NbTiGe$_4$ in F222 | DFT-PBEsol | volume 15.9 Å³ per atom
B1 TaC | r2SCAN+D3(BJ) | volume 11.0 Å³ per atom [lab value: volume 11.04 Å³/atom (diffraction)]
Ni$_7$Co$_2$Fe$_2$Mn in P2/m | MACE-MPA-0 (machine-learned potential) | volume 11.3 Å³ per atom
TiWAl3Sn in Fdd2 | PET-OMAD-S (machine-learned potential) | volume 19.3 Å³ per atom
Zr$_4$Sr$_3$BaO$_{12}$ in Im$\bar{3}$m | DFT-PBE | volume 14.7 Å³ per atom
CuAuTi$_2$ in P4mm | PET-OMAD-S (machine-learned potential) | volume 15.1 Å³ per atom
ZnHg$_2$Te$_3$ in Imm2 | PBE+D3 | volume 33.2 Å³ per atom
MoHfCN in P3m1 | DFT-PBEsol | volume 10.9 Å³ per atom
corundum-type Ti2O3 in R-3c | DFT-PBE | volume 10.5 Å³ per atom [lab value: volume 10.53 Å³/atom (diffraction)]
SnGe2S3Se3 in P31m | r2SCAN+rVV10 | volume 22.6 Å³ per atom
HfSiSn$_2$O$_8$ in Immm | SevenNet-0 (machine-learned potential) | volume 11.5 Å³ per atom
In$_4$Ag$_2$LiNaS$_8$ in C2 | DFT-PBEsol | volume 24.1 Å³ per atom
ZnCdMgO$_3$ in Cmc2$_1$ | DFT-PBE | volume 13.6 Å³ per atom
Sn$_6$GaAlZr$_{10}$ in P$\bar{3}$1m | DFT (LDA) | volume 20.3 Å³ per atom
cinnabar-type HgTe | PET-OMAD-S (machine-learned potential) | volume 29.9 Å³ per atom [lab value: HgTe (F-43m): volume 33.85 Å³/atom (diffraction)]
AuNb in Pm$\bar{3}$m | MACE-MPA-0 (machine-learned potential) | volume 18.5 Å³ per atom